Benchmark for LaSb5O12 (R-3m)

### Lattice constant a
| source | value | notes |
|---|---|---|
| GGA-PBEsol | 7.309 Å | calculated |
| r²SCAN | 7.307 Å | calculated |
| measured | 7.271 Å | 293 K, diffraction |

### Highest zone-center phonon (calculated without LO-TO splitting)
| source | value | notes |
|---|---|---|
| r²SCAN | 806 cm⁻¹ | calculated |
| measured | 794 cm⁻¹ | powder, FTIR absorption |

### Volume
| source | value | notes |
|---|---|---|
| GGA-PBEsol | 14.18 Å³/atom | calculated |
| PW91 | 14.67 Å³/atom | calculated |
| PET-OMat-S (machine-learned potential) | 14.65 Å³/atom | calculated |
| MACE-MPA-0 (machine-learned potential) | 14.64 Å³/atom | calculated |
| revPBE | 15.49 Å³/atom | calculated |
| r²SCAN | 14.17 Å³/atom | calculated |
| CHGNet 0.3.0+D3(BJ) (machine-learned potential) | 14.01 Å³/atom | calculated |
| measured | 13.96 Å³/atom | 293 K, diffraction |

### Lattice constant c
| source | value | notes |
|---|---|---|
| GGA-PBEsol | 16.48 Å | calculated |
| r²SCAN | 16.55 Å | calculated |
| measured | 16.467 Å | single crystal, 295 K, single-crystal XRD |